InAlP2 in I-42d, on the r2SCAN structure; evGW0; theoretical electronic band gap: 2.64 eV [observed: In0.5Al0.5P (zincblende random alloy, F-43m): smallest direct gap 2.6 eV (film, low-temperature optical absorption)]
α-alumina in R-3c, at the r²SCAN equilibrium geometry; TASK; theoretical electronic band gap: 8.68 eV [observed: band gap 9.6 eV (XPS valence edge plus core-level electron energy loss onset)]
ammonium dihydrogen arsenate in I-42d; PBE0; theoretical electronic band gap: 7.08 eV
anatase titanium dioxide in I4₁/amd; DFT-PBE; theoretical electronic band gap: 2.12 eV [observed: band gap 3.2 eV (anatase)]
half-Heusler TiPtSn in F-43m; vdW-DF3-opt2; theoretical electronic band gap: 0.81 eV
Ba3P3O10Cl in Pca21, on the r2SCAN structure; DFT-HSE06; theoretical electronic band gap: 7.04 eV
barium manganese arsenide in I4/mmm, at the r²SCAN equilibrium geometry; PBEsol with ACBN0's U's; theoretical electronic band gap: 0.81 eV [observed: band gap 0.86 eV (single crystal, infrared transmission)]
europium iron garnet (Eu₃Fe₅O₁₂); DFT-r2SCAN; theoretical electronic band gap: 0.19 eV
Pb₇O₇BBr₃ in C2/c, at the r²SCAN equilibrium geometry; r2SCAN0; theoretical electronic band gap: 3.79 eV
Sb₅O₇I in P2₁/c, after r2SCAN+rVV10 structural relaxation; HSE06 with spin-orbit coupling; theoretical electronic band gap: 3.36 eV [observed: optical gap 3.3 eV (2MC, single crystal, 298 K, optical absorption edge)]
tetragonal barium titanate in P4mm, at the r²SCAN equilibrium geometry; B3LYP; theoretical electronic band gap: 3.62 eV [observed: band gap 3.2 eV (undoped)]
vanadyl molybdate in P4/n, structure optimized with r2SCAN+rVV10+U; r2SCANh; theoretical electronic band gap: 2.52 eV [observed: optical gap 0.9 eV (direct allowed extrapolation, lower of two edges, photoacoustic spectroscopy)]
CuHgSe₂O₆ in P2₁/c; HSEsol; theoretical electronic band gap: 3.78 eV
chalcopyrite magnesium silicon phosphide; HSEsol; theoretical electronic band gap: 1.85 eV [observed: band gap 2.2 eV]
zircon-type yttrium chromate(V); SCAN; theoretical electronic band gap: 0.00 eV
Ag₅CsTe₃ in P4₂/mnm; r2SCANh; theoretical electronic band gap: 0.75 eV
Nb₂Cs₃AsSe₁₁ in Cc; B3LYP; theoretical electronic band gap: 2.42 eV
Na2B8O13 in P21/c; AM05; theoretical electronic band gap: 5.49 eV
V₄Ba₂Te₃O₁₈ in C2/c; HSE06+D3; theoretical electronic band gap: 4.24 eV
rock-salt sodium fluoride; r2SCAN0; theoretical electronic band gap: 10.05 eV [observed: band gap 11.5 eV]
lanthanum rhodate in Pnma; r2SCAN0; theoretical electronic band gap: 3.22 eV [observed: band gap 1.35 eV]
CdCs₂Ge₃S₈ in P2₁2₁2₁, after r2SCAN+rVV10 structural relaxation; G0W0 from r2SCAN, plus r2SCAN's shift by spin-orbit coupling; theoretical electronic band gap: 4.10 eV [observed: band gap 3.38 eV (orthorhombic)]
Pb₃BiP₃O₁₂ in Cc, at the r²SCAN equilibrium geometry; HISS; theoretical electronic band gap: 5.69 eV
Th₂Cu₃K₃S₇ in Cmcm, at the r²SCAN equilibrium geometry; PBE0; theoretical electronic band gap: 3.04 eV [observed: optical gap 2.49 eV (at an unstated temperature, by optical spectroscopy)]